First-principles data

r2SCAN meta-GGA run on Y3LuB4 in Cm, no. 8 finished: unit-cell edge length a = 7.065 Å, lattice parameter b = 6.366 Å, lattice parameter c = 6.643 Å, mass density = 5.591 g/cc, mean nearest-neighbour (NN) spacing = 2.150 Å, angle β between the conventional lattice vectors a and c = 105.4 deg
DFT (PBEsol) run on Li3BN2 in P42/mnm, no. 136, at a pressure of 5 GPa finished: unit-cell edge length a = 4.577 Å, lattice parameter c = 4.945 Å, mass density = 1.912 g/cc, mean nearest-neighbour (NN) spacing = 1.671 Å, distance from boron to the closest atom in its first coordination shell = 1.339 Å, largest B–ligand distance in the first coordination shell = 1.339 Å [observed: Li3BN2 (P42/mnm) at ambient pressure: a = 4.644, c = 5.259 Å (single crystal, 295 K, single-crystal X-ray diffraction); Li3BN2 (α, tetragonal, P42212) at ambient pressure: density 1.747 g/cm³ (calculated from X-ray cell)]